Calculated properties

GaAl₂As₃ (space group P3m1) / hybrid DFT (HSE06) / lattice parameter along the a axis: 4.014 Å / c lattice constant: 19.66 Å / mass density: 4.219 g cm⁻³ / average nearest-neighbor distance: 2.457 Å / shortest center-to-vertex distance in the Al coordination polyhedron: 2.456 Å / d_max from Al to its first coordination shell: 2.460 Å
C₁₀H₆O₆ (space group C2/c), at 1.5 GPa / r2SCAN+D3(BJ) / atomic volume: 9.0 Å³/atom [measured: C10H6O6 (C2/c) at ambient pressure: volume 10.47 Å³/atom (296 K, diffraction)]
Ru₂NiSn₃ (space group Cmmm), on the lattice of Fe2NiSn3 / BEEF-vdW (remark: doubtful) / degree of spin polarisation around EF: -18.70 %
RbGaHf2O6 (space group P4/mmm), +1.5% biaxial strain in the (110) plane / MACE-MPA-0+D3(BJ) (machine-learned potential) / atomic volume: 14.9 Å³/atom